Computed values

As measured, SrAuBi (P63/mmc) has a volume of 28.80 Å³/atom (diffraction). With r²SCAN+rVV10, we obtain for SrAuBi (P6$_{3}$/mmc, #194) a volume of 29 Å³ per atom. With DFT-r2SCAN, we obtain for Ag$_{2}$Bi$_{2}$PdO$_{6}$ (C2/m, #12) an electrons per atom (filled shells, Pd 4d) of 7.9, a band centre from the valence band top (filled shells, Pd 4d) of -4.21 eV, an electrons per atom (filled shells, O 2p) of 5.0 and a band centre from the valence band top (filled shells, O 2p) of -3.53 eV. With DFT-r2SCAN, we obtain for TcRu (P-6m2) an electrons per atom (filled shells, Tc 4d) of 6.0, a band centre from the Fermi level (filled shells, Tc 4d) of -2.90 eV, an electrons per atom (filled shells, Ru 4d) of 7.2 and a band centre from the Fermi level (filled shells, Ru 4d) of -3.07 eV. Calculations on SrGeN$_{2}$ (P2$_{1}$/c, #14) with DFT-r2SCAN yield an energy of formation of -0.7 eV per atom. With r²SCAN+rVV10 shifted to the HSE06 gap, we obtain for CdBr$_{2}$ (cadmium dibromide) (R$\bar{3}$m, #166) a refractive index at 589 nm (across c) of 2.06 and a refractive index at 589 nm (along c) of 2.03. With DFT-r2SCAN, we obtain for BiCuMg$_{30}$O$_{32}$ (P4/mmm, #123) an energy above hull of 70 meV/atom, a cohesive energy of 5.10 eV/atom, a density of 4.07 g/cm³ and a formation energy with spin-orbit coupling of -2.773 eV/atom. Calculations on YGe (I4$_{1}$/amd, #141) with DFT-r2SCAN yield a states at the Fermi level of 0.64 per eV per atom. Calculations on HfTi$_{3}$As$_{4}$ (P3m1, #156) with DFT-r2SCAN yield a nearest neighbours (Ti–As) of 2.53 Å and a nearest neighbours (Hf–As) of 2.64 Å.